Simulation summary

With vdW-DF-cx, we obtain for Mn3FeNi2 (P4/mmm) (remark: doubtful: the cells may be in different spin or electronic states, so their differences needn't come from the stated change) a net moment of 2.42 μB/atom.

With r²SCAN, we obtain for intermetallic HfGaAl (P$\bar{6}$m2) an energy of formation of -0.38 eV/atom.

With PBEsol, we obtain for In3P2Sb (I-4m2) (at 1 GPa) a lowest optical phonon at the zone centre (negative if imaginary) of 37.88 cm⁻¹, a mean lattice thermal conductivity at 300 K of 11.49 W/(m K), a lattice thermal conductivity across the c axis at 300 K of 13.39 W/(m K) and a mean lattice thermal conductivity at 300 K with a single isotope of each element of 11.53 W/(m K).

With r²SCAN+rVV10, we obtain for Mg2Zn3O5 (Cm) an energy of formation of -2.15 eV/atom.

Calculations on CCuNSe (P6$_{3}$mc) (constrained to the CuCNS lattice) with PBEsol yield a theoretical band gap of 1.43 eV.

With r²SCAN, we obtain for intermetallic AgCuSn (Amm2) a density of 8.642 g/cm³, a mean distance to the nearest neighbour of 2.694 Å, a lattice constant a of 3.016 Å, a lattice constant b of 2.930 Å, a lattice constant c of 12.61 Å and a mean distance from the Cu site to its 11 nearest neighbours of 2.918 Å.

Calculations on ZnGa$_{3}$Si$_{4}$ (zinc gallium silicide) (Imm2) (constrained to the ZnGa$_{3}$Al$_{4}$ lattice) with PBEsol yield a density of states within about 0.2 eV of the Fermi level of 0.391 states/eV per atom.

With MS1, we obtain for Cs2BaSrF6 (Fm-3m) (remark: doubtful) a hole mass (harmonic mean over directions) of 1.590 m_e.

With PBEsol, we obtain for BaCa$_{2}$O$_{3}$ (barium calcium oxide) (Immm) a mean electron mass of 0.59 m_e.

Calculations on BeCd5S4Se2 (Cm) with r²SCAN yield a mean electron mass of 0.16 m_e.

Calculations on FeNi2ZnN (P4/mmm) with LAK yield a theoretical band gap of 0.00 eV.

Calculations on Br$_{5}$Cd$_{2}$ClSr (Cm) with r²SCAN (remark: doubtful) yield a hole mass (harmonic mean over directions) of 2.636 m_e.

With r²SCAN, we obtain for CaOSZn (P6$_{3}$mc) (uniaxially strained by +1.5% along [11$\bar{2}$0]) a lattice constant a of 3.752 Å, a lattice constant c of 11.28 Å, a density of 3.673 g/cm³, a mean distance to the nearest neighbour of 2.106 Å, a shortest distance from O to its first shell of neighbours of 1.898 Å and a longest distance from O to its first shell of neighbours of 1.898 Å. Experiment gives unstrained CaOSZn (P63mc) a = 3.757, c = 11.404 Å. Experiment gives unstrained CaOSZn (hexagonal, P63mc) a density of 3.66 g/cm³ (calculated from lattice parameters).

Calculations on Ta3W2Co (P4/mmm) with SevenNet-l3i5 (machine-learned potential) yield a volume of 16.1 Å³/atom.

Calculations on BaCaTe$_{2}$ (barium calcium telluride) (P4/mmm) with PBEsol yield a mean electronic relative permittivity of 6.630 and a long-wavelength refractive index (mean over directions) of 2.575.

With HSEsol+SOC, we obtain for Zr$_{4}$GaSi (zirconium gallium silicide) (I422) a density of states within about 0.2 eV of the Fermi level of 0.586 states/eV per atom.

With PBEsol, we obtain for Cu$_{3}$ZnN (copper zinc nitride) (Pm$\bar{3}$m) a volume of 11.6 Å³/atom.

Calculations on LuGaAl$_{2}$S$_{6}$ (lutetium gallium aluminum sulfide) (R3m) with r²SCAN yield a theoretical band gap of 1.68 eV.

With r²SCAN+SOC, we obtain for intermetallic Ta$_{2}$Ru$_{3}$Al (Cmmm) a theoretical band gap of 0.00 eV.

Calculations on intermetallic Mg$_{2}$ZrCu (I4/mmm) with r²SCAN+SOC yield a volume of 19.1 Å³/atom.

Calculations on VZr2Se3S3 (P1) with BEEF-vdW yield a density of states within about 0.4 eV of the Fermi level of 0.418 states/eV per atom, a spin polarisation near the Fermi level of 82.82 %, a largest spin moment on one atom of 1.195 μB and an energy of mixing from VZr2S6 and VZr2Se6 in the P-31m structure of -1.396 meV/atom.

With MACE-MPA-0 (machine-learned potential), we obtain for ZrNi5 (Cmmm) (on the lattice of TiNi5) (remark: without LO-TO splitting) a top optical phonon of 284 cm-1.

With DSH, we obtain for NaScSe$_{2}$ (sodium scandium selenide) (P$\bar{3}$m1) a theoretical band gap of 2.74 eV.

With PBEsol, we obtain for Li4CaAs2 (R-3m) (remark: without LO-TO splitting) a top optical phonon of 445 cm-1.

With HSE06, we obtain for Al$_{2}$Ir$_{2}$Nb$_{3}$NiZn (Amm2) a density of states within about 0.2 eV of the Fermi level of 0.278 states/eV per atom.

With r²SCAN+D3(BJ), we obtain for LaSc2F3At6 (Cm) a volume of 29.0 Å³/atom.

With PET-OMAD-S (machine-learned potential), we obtain for AlGa$_{3}$P$_{2}$Sb$_{2}$ (R3m) (uniaxially strained by -2.4% along [11$\bar{2}$0]) an energy relative to the unstrained cell of 3.401 meV/atom and a uniaxial stress, positive in tension of -1.900 GPa.

Calculations on In3Al3P2Sb4 (P3m1) with N12 yield a lowest optical phonon at the zone centre (negative if imaginary) of 27.71 cm⁻¹.

Calculations on KCdPO4 (I-4) with PBEsol (remark: without LO-TO splitting) yield a top optical phonon of 997 cm-1.

With GFN1-xTB (tight binding), we obtain for B$_{2}$NP (P$\bar{4}$m2) ((001) plane strained biaxially by +2.4%) a hole mass (harmonic mean over directions) of 0.422 m_e, an energy relative to the unstrained cell of 14.47 meV/atom and a mean in-plane stress, positive in tension of 10.48 GPa.

With r²SCAN, we obtain for AsBa$_{4}$Bi$_{3}$InTl$_{3}$ (Cm) an energy of formation of -0.78 eV/atom.

With PET-OMAD-S (machine-learned potential), we obtain for CdP$_{3}$SbSn$_{2}$Zn (P1) a lowest optical phonon at the zone centre (negative if imaginary) of 54.23 cm⁻¹.